We ran r2SCAN, from the Fermi surface on Bi₃O₅ [C2/m] and found that its ⟨ωp⟩ is 2.29 eV.
We ran r2SCAN, from the Fermi surface on CdPt₂Mg₄ [R-3m] and found that its ⟨ωp⟩ is 5.31 eV.
When Ac₄GeSe₃ [R-3m] is calculated with r2SCAN, from the Fermi surface, the ⟨ωp⟩ is 3.05 eV.
We ran r2SCAN, from the Fermi surface on Ir₄NaSb₁₂ [Im-3] and found that its ⟨ωp⟩ is 1.80 eV.
We ran r2SCAN, from the Fermi surface on Zr2Zn2Al [Cmmm] and found that its ⟨ωp⟩ is 3.15 eV.
When Ni₆TaHf [P-6m2] is calculated with r2SCAN, from the Fermi surface, the ⟨ωp⟩ is 3.15 eV.
When Zn₃Sc₂ [I4/mmm] is calculated with r2SCAN, from the Fermi surface, the ⟨ωp⟩ is 3.87 eV.
When CaAu4Al2 [I4/mmm] is calculated with r2SCAN, from the Fermi surface, the ⟨ωp⟩ is 5.64 eV.
When Al₄Ag₈Sr [I4/mmm] is calculated with r2SCAN, from the Fermi surface, the ⟨ωp⟩ is 4.77 eV.
We ran r2SCAN, from the Fermi surface on rhombohedral Ni₃Se₂ and found that its ⟨ωp⟩ is 3.28 eV.
We ran r2SCAN, from the Fermi surface on Be₂NbZr [Amm2] and found that its ⟨ωp⟩ is 3.48 eV.
We ran r2SCAN+rVV10, from the Fermi surface on shandite-type Tl₂Pd₃S₂ and found that its ⟨ωp⟩ is 2.89 eV.
We ran r2SCAN+rVV10, from the Fermi surface on Bi₃Sr₉N₂ [P-3m1] and found that its ⟨ωp⟩ is 2.06 eV.
When alpha-MnAs [P63/mmc] is calculated with r2SCAN, from the Fermi surface, the ⟨ωp⟩ is 5.15 eV. Experimentally, it has a plasma energy of 3.03 eV (polycrystal, optical measurement).
We ran r2SCAN, from the Fermi surface on ScZrN [P-6m2] and found that its ⟨ωp⟩ is 2.17 eV.
When Sb₃Te₂ [R-3m] is calculated with r2SCAN+rVV10, from the Fermi surface, the ⟨ωp⟩ is 5.02 eV.
When Nb2InC MAX phase [P63/mmc] is calculated with r2SCAN, from the Fermi surface, the ⟨ωp⟩ is 4.19 eV.
When TaMgN₂ [I4₁/amd] is calculated with r2SCAN, from the Fermi surface, the ⟨ωp⟩ is 5.53 eV.
When TaTe₃ [Cmcm] is calculated with r2SCAN+rVV10, from the Fermi surface, the ⟨ωp⟩ is 3.19 eV.
When BiZrSc [I4/mmm] is calculated with r2SCAN, from the Fermi surface, the ⟨ωp⟩ is 3.31 eV.
We ran r2SCAN, from the Fermi surface on InAu₂Ag₂ [C2/c] and found that its ⟨ωp⟩ is 6.99 eV.
We ran r2SCAN, from the Fermi surface on Ag₃Sc₂ [I4/mmm] and found that its ⟨ωp⟩ is 4.23 eV.
We ran r2SCAN, from the Fermi surface on TaTi₃C₄ [Pm-3m] and found that its ⟨ωp⟩ is 5.22 eV.
We ran r2SCAN, from the Fermi surface on Sc2S [R-3m] and found that its ⟨ωp⟩ is 2.91 eV.
We ran r2SCAN, from the Fermi surface on NiRe₃Ti₄ [P4/mmm] and found that its ⟨ωp⟩ is 4.60 eV.
When Sn₄KS₈ [C2/m] is calculated with r2SCAN+rVV10, from the Fermi surface, the ⟨ωp⟩ is 2.29 eV.
We ran r2SCAN, from the Fermi surface on Pb₄KSe₅ [I4/m] and found that its ⟨ωp⟩ is 2.27 eV.
We ran r2SCAN, from the Fermi surface on TiS [P-6m2] and found that its ⟨ωp⟩ is 1.32 eV.
We ran r2SCAN, from the Fermi surface on CdO [Pm-3m] and found that its ⟨ωp⟩ is 1.11 eV.
We ran r2SCAN, from the Fermi surface on SnAgCa [Pnma] and found that its ⟨ωp⟩ is 3.74 eV.
When Ba8Nb7O24 [P-3m1] is calculated with r2SCAN, from the Fermi surface, the ⟨ωp⟩ is 2.01 eV.
We ran r2SCAN, from the Fermi surface on Al₂Co₂Si [P-3m1] and found that its ⟨ωp⟩ is 5.00 eV.